Computed values

Na2CaHfH8 (space group I-4) | r²SCAN | ab-plane hole mass 2.9 m0 | hole eff. mass (c direction) 6.3 m0
CsCuZnTe2 (space group Cmme) | r²SCAN+rVV10 | density of states effective mass for electrons 0.95 m0 | effective density of states for electrons at T = 300 K 2.3e+19 cm^-3 | ΔE to next CB 0.30 eV | effective mass of a hole (m*h) 0.97 m0 | valence band DOS mass 0.96 m0 | 300 K effective density of valence-band states NV 2.4e+19 cm^-3
NiCuZn4 (space group C2/m) | r²SCAN | bare plasma frequency ωpl 7.13 eV | root mean square (RMS) electron velocity on the Fermi surface 9.55 ×10⁵ m/s | bulk resistivity × electron mean free path 9.51 ×10⁻¹⁶ Ω m² | lowest plasma frequency ωp 6.42 eV | maximum plasma energy ħω_p 7.68 eV | ρλ product along the best axis 8.36 ×10⁻¹⁶ Ω m²
Na3MnGa3O8 (space group R-3m) | r²SCAN+U | formation energy -2.1 eV/atom
SrAg4Bi2 (space group R-3m) | r²SCAN | unscreened intraband plasma energy 2.27 eV | minimum Drude plasma frequency over polarization directions 2.21 eV | lowest plasmon energy 10.66 eV | solar-weighted absorptance of an optically thick sample 52 % | fraction of daylight transmitted by a 10-nm-thick film 22 % | hyperbolic bandwidth 0.00 eV
PuPb2 (space group I41/amd) | r²SCAN | magnetic moment 0.0 μB per atom
C10H8N2O7P2Sn3 (space group P-1) | r²SCAN+rVV10 | splitting of the top two valence bands 0.21 eV
Pt5Ga3 (space group Pbam) | r²SCAN | colour parameter L* 81 | a* coordinate in CIELAB color space 1 | b* 4 | CIELAB chroma C* 4
PaO2F (space group P3m1) | r²SCAN shifted to the HSE06 gap with spin–orbit coupling | refractive index extrapolated to infinite wavelength 2.02 | optical permittivity ε_opt 4.07 | real refractive index (589 nm) 2.07 | optical anisotropy Δn in the long-wavelength limit 0.172 | birefringence Δn at 589 nm 0.179 | νd 29
PdCu2Al3 (space group P4/mmm) | r²SCAN | shear modulus of elasticity 51.0 GPa | Young's modulus 137 GPa | Poisson's ratio ν 0.34 | density ρ 6.52 g cm⁻³ | hydrostatic bulk modulus 144 GPa | universal elastic anisotropy (AU) 3.8
Mg6NiPd5 (space group Cmmm) | r²SCAN | per-atom electron population of the occupied Ni(3d) states 9.1 | centre of gravity of the occupied Ni 3d states with respect to the Fermi energy -1.49 eV | per-atom electron population of the occupied Pd(4d) states 9.6 | centre of gravity of the occupied Pd 4d states with respect to the Fermi energy -3.37 eV
Sr2PdSi2 (space group C2/m) | r²SCAN | interband ε2 at 0.5 eV 55 | interband ε2 at 0.75 eV 15 | interband ε2 at 1 eV 14 | interband ε2 at 1.25 eV 13 | interband ε2 at 1.5 eV 14 | interband ε2 at 2 eV 11
YNi4Ge2 (space group P42/mnm) | r²SCAN | colour parameter L* 81 | a* coordinate in CIELAB color space -3 | b* 11 | CIELAB chroma C* 11
NaIn2PuBr6 (space group R3) | r²SCAN+U | formation energy -1.4 eV/atom
Al4SnS7 (space group Pc) | r²SCAN shifted to the HSE06 gap | refractive index extrapolated to infinite wavelength 2.25 | optical permittivity ε_opt 5.06 | real refractive index (589 nm) 2.35 | optical anisotropy Δn in the long-wavelength limit 0.064 | birefringence Δn at 589 nm 0.087 | νd 17
AgAlS2 (space group Pna21) | HSE | calculated minimum direct band gap 3.32 eV | calculated band gap with SOC 3.30 eV; vs experiment: AgAlS2 (I-42d): band gap = 3.13 eV (single crystal, room-temperature gap)
Cs2AgCu2F7 (space group I4/mmm) | r²SCAN | formation energy -2.1 eV/atom
KTl2MnCl6 (space group P-1) | r²SCAN+U+rVV10 | energy above the convex hull 80 meV per atom | density ρ 4.22 g cm⁻³ | formation enthalpy with spin-orbit coupling -1.382 eV/atom
MgTi4Co5 (space group P4/mmm) | r²SCAN (remark: metallic, and in good metals electrons carry most of the heat) | K/μ 1.50 | longitudinal speed of sound 6.23 km/s | transverse speed of sound 3.70 km/s | average sound speed v_avg 4.09 km/s | ΘD 513 K | glass limit of κ_lat 1.3 W/(m K)
Mg5ZrAg6 (space group Immm) | r²SCAN | σ_abs/V for a small spherical nanoparticle in water at λ = 400–700 nm 17 μm²/μm³ | σ_abs/V for a small spherical nanoparticle in water at λ = 700–1350 nm 3.4 μm²/μm³
Fe5Cr(PO4)6 (space group R3) | r²SCAN+U | stiffness matrix element C15 -0.8 GPa
LiCaI3 (space group P21/m) | r²SCAN+rVV10 | Li–I nearest-neighbor distance 2.72 angstrom | Ca–I nearest-neighbor distance 3.10 angstrom
Li15Au4 (space group I-43d) | r²SCAN | compression modulus 30 GPa
ordered Mg0.75Hg0.25Te (space group P-43m) | r²SCAN+rVV10 | per-atom electron population of the occupied Hg(5d) states 10 | normalized first moment of the occupied Hg 5d projected density of states about the VBM -6.25 eV | per-atom electron population of the occupied Te(5s) states 1.9 | normalized first moment of the occupied Te 5s projected density of states about the VBM -10.29 eV | per-atom electron population of the occupied Te(5p) states 5.2 | normalized first moment of the occupied Te 5p projected density of states about the VBM -1.61 eV
LiAsTeO6 (space group P-31c) | r²SCAN with spin–orbit coupling | energy separation of the spin-split valence bands 0.00 meV | linear spin-splitting coefficient for holes 0.00 eV Å | spin splitting ΔCB 0.00 meV | linear spin-splitting coefficient of the conduction band 0.00 eV Å
Sc6Ir5Cu (space group Immm) | r²SCAN | ⟨q_Bader⟩(Sc) 1.61 e | ⟨q_Bader⟩(Ir) -1.78 e | ⟨q_Bader⟩(Cu) -0.76 e
SmNiGe (space group Pnma) | r²SCAN | σ_abs/V for a small spherical nanoparticle in water at λ = 400–700 nm 14 μm²/μm³ | σ_abs/V for a small spherical nanoparticle in water at λ = 700–1350 nm 7.0 μm²/μm³
ScZr2Zn (space group I4/mmm) | r²SCAN | bare plasma frequency ωpl 2.63 eV | root mean square (RMS) electron velocity on the Fermi surface 2.80 ×10⁵ m/s | bulk resistivity × electron mean free path 20.9 ×10⁻¹⁶ Ω m² | lowest plasma frequency ωp 1.59 eV | maximum plasma energy ħω_p 3.02 eV | ρλ product along the best axis 16.2 ×10⁻¹⁶ Ω m²
Rb2Tl3PuO6 (space group C2/m) | r²SCAN+U | per-atom electron population of the occupied Pu(6d) states 1.7 | normalized first moment of the occupied Pu 6d projected density of states about the VBM -3.98 eV | per-atom electron population of the occupied Pu(5f) states 4.7 | normalized first moment of the occupied Pu 5f projected density of states about the VBM -2.13 eV | per-atom electron population of the occupied O(2p) states 4.7 | normalized first moment of the occupied O 2p projected density of states about the VBM -2.31 eV
Ba3V2S7 (space group P63) | r²SCAN+rVV10 | per-atom electron population of the occupied Ba(5p) states 6.0 | normalized first moment of the occupied Ba 5p projected density of states about the VBM -12.86 eV | per-atom electron population of the occupied V(3d) states 3.7 | normalized first moment of the occupied V 3d projected density of states about the VBM -2.87 eV | per-atom electron population of the occupied S(3p) states 5.0 | normalized first moment of the occupied S 3p projected density of states about the VBM -2.90 eV
CoZnSb6 (space group C2/m) | r²SCAN+rVV10 | formation energy 0.0 eV/atom
SrPt2Zn3 (space group P6/mmm) | r²SCAN | σ_abs/V for a small spherical nanoparticle in water at λ = 400–700 nm 31 μm²/μm³ | σ_abs/V for a small spherical nanoparticle in water at λ = 700–1350 nm 4.5 μm²/μm³